DFT results

TaN (space group P63/mmc), (10-10) surface, 5.0 Å film
functional: PBEsol
mean distance to the nearest neighbour: 2.123 Å
distance between the film's outermost nuclei: 3.779 Å
shortest distance between two atoms: 2.108 Å

L12 Fe₃Ge
functional: PBEsol
density of states within about 0.2 eV of the Fermi level: 0.752 states/eV per atom
spin polarisation near the Fermi level: -62.54 %
largest spin moment on one atom: 2.103 μB
observed: ordered moment 2.2 μB (for Fe, by magnetisation measurements)

(0 0 1) rock-salt ScN surface (space group Fm3̄m, no. 225), 4.5 Å film
functional: PBE
electron affinity: 2.85 eV

(1 0 0) D023-ZrGa₃ surface, 10.0 Å film
functional: PET-MAD-S 1.6 (machine-learned potential)
surface energy: 1.40 J/m²

(0 0 1) B20 RhGe surface (space group P2₁3, no. 198), 7.3 Å film
functional: PET-OMAD-S (machine-learned potential)
surface energy: 1.25 J/m²

(112̄0) Cs₄CdAsP surface (space group R3m, no. 160), 6.2 Å film
functional: MACE-MPA-0 (machine-learned potential)
surface energy: 0.10 J/m²

CoFe2 (space group Cmmm), (010) surface, 5.9 Å film
functional: LDA
surface energy: 2.93 J/m²

stannite Cu₂CdSnSe₄ (space group I4̄2m, no. 121), neutral Sn-site vacancy (VSn), 32-atom cell, from the pure elements
functional: PET-OMat-S (machine-learned potential)
formation energy: 2.79 eV

NbW₄ (space group I4/mmm, no. 139)
functional: PET-OMAD-S (machine-learned potential)
lowest optical phonon at the zone centre (negative if imaginary): 100.1 cm⁻¹

Bi2Se3 (space group Pnma)
functional: PBEsol
lattice constant a: 11.71 Å
lattice constant b: 4.108 Å
lattice constant c: 11.40 Å
density: 7.932 g/cm³
mean distance to the nearest neighbour: 2.800 Å
shortest distance between two atoms: 2.749 Å
observed: a = 11.83, b = 4.09, c = 11.62 Å (diffraction, on the paper's own axes); Bi2Se3 (hexagonal, R-3m): density 7.5 g/cm³ (298 K)

MoWS3Se (space group P3m1), neutral Mo vacancy (next to 6 S), 36-atom cell
functional: r2SCAN+D3(BJ)
remark: doubtful: the moment doesn't fit the electron count, so bands are partly filled on this k-mesh
theoretical gap between filled and empty levels: 0.000 eV

Pt (space group Fm-3m)
functional: PBEsol
volume: 15.0 Å³ per atom
observed: volume 15.09 Å³/atom (diffraction)

InGa2AlO6 (space group R3), Pb substituting for Al, 1 in 4
functional: LDA
remark: doubtful: it includes the strain energy of another functional's geometry
substitution energy: 7.13 eV

LiCa₃MgB₃N₆ (space group R3̄m, no. 166)
functional: r2SCAN
lattice constant a: 10.02 Å
lattice constant c: 5.790 Å

(0 1 0) HfTi₂N₃ surface (space group C2/c, no. 15), 9.2 Å film
functional: PBEsol
work function: 2.99 eV

CuO (space group P42/mmc)
functional: PBEsol+D3(BJ)
density of states within about 0.2 eV of the Fermi level: 0.546 states/eV per atom
mean Fermi velocity: 3.056 10⁵ m/s

ordered BiSbS₁.₅Te₁.₅ (space group C2/m, no. 12), atomically thin sheet, 2 layers
functional: HSE06@PBE
theoretical band gap: 0.90 eV

RbH (space group I4/mmm), under -2% of biaxial strain in the (001) plane
functional: PBEsol
lattice constant a: 4.093 Å
lattice constant c: 5.944 Å

ordered Sc₀.₅Al₀.₅N (space group Pmn2₁, no. 31)
functional: GW (G₀W₀@PBE)
theoretical band gap: 3.71 eV

CsRbSnF6 (space group P3m1)
functional: PET-MAD-S 1.6+D3(BJ) (machine-learned potential)
elastic constant C44: 16.53 GPa
Poisson's ratio (Hill average): 0.278
longitudinal speed of sound in a polycrystal: 3.244 km/s
transverse speed of sound in a polycrystal: 1.799 km/s
elastic Debye temperature: 228.9 K

1T-TiSe2 (space group P-3m1), sheet, 1 layer
functional: rev-vdW-DF2
work function: 5.48 eV

Fe3Co2Ni (space group P-3m1), (11-20) surface, 4.0 Å film
functional: r2SCAN+rVV10
remark: doubtful: it includes the strain energy of another functional's geometry
surface energy: 2.56 J/m²

Te₅Se (space group C2, no. 5)
functional: PET-OMat-S+D3(BJ) (machine-learned potential)
formation energy: -0.01 eV per atom

(101̄0) wurtzite CdSe surface, 3.7 Å film
functional: HSE06@PBE
theoretical band gap: 2.53 eV
observed: bulk CdSe (P63mc): band gap 1.73 eV (bulk)

(112̄0) Bi-I surface, 9.2 Å film
functional: WC
work function: 3.90 eV
observed: Bi (R-3m): work function 4.22 eV (relatively uncertain, photoemission)

PbGe₃Se₄, atomically thin sheet
functional: r2SCAN
remark: doubtful
electron affinity: 3.56 eV

ordered In₀.₅Al₀.₅As₀.₂₅Sb₀.₇₅ (space group Amm2, no. 38)
functional: PBE+D3(BJ)
formation energy: -0.10 eV per atom

SrAlSnH (space group P3m1), (11-20) surface, 8.9 Å film
functional: r2SCAN
theoretical band gap: 0.59 eV

ScSbSe₂Te (space group R3m, no. 160), atomically thin sheet, 1 layer
functional: MACE-MPA-0 (machine-learned potential)
remark: doubtful: it includes the strain energy of another functional's geometry
formation energy: -0.78 eV per atom

ordered Sn₀.₁Ge₀.₆Si₀.₃ (space group R3m, no. 160), Ga-on-Ge substitution (GaGe) (site 3 of 6), 1 in 18
functional: PBE
remark: doubtful: it relaxed to a cell whose proportions differ from the given one's by over 8%
density of states within about 0.4 eV of the Fermi level: 0.108 states/eV per atom

(1 1 0) Ti₂N₂O surface (space group Cmc2₁, no. 36), 5.1 Å film
functional: PBEsol
mean distance to the nearest neighbour: 1.803 Å
distance between the film's outermost nuclei: 3.266 Å
shortest distance between two atoms: 1.761 Å

YAlN2 (space group R-3m), Zn substituting for Y, 1 in 7
functional: r2SCAN
lattice constant a: 3.163 Å
lattice constant c: 15.40 Å
mean distance from the doped site to its 6 nearest neighbours: 2.287 Å
change in volume per atom: -2.473 %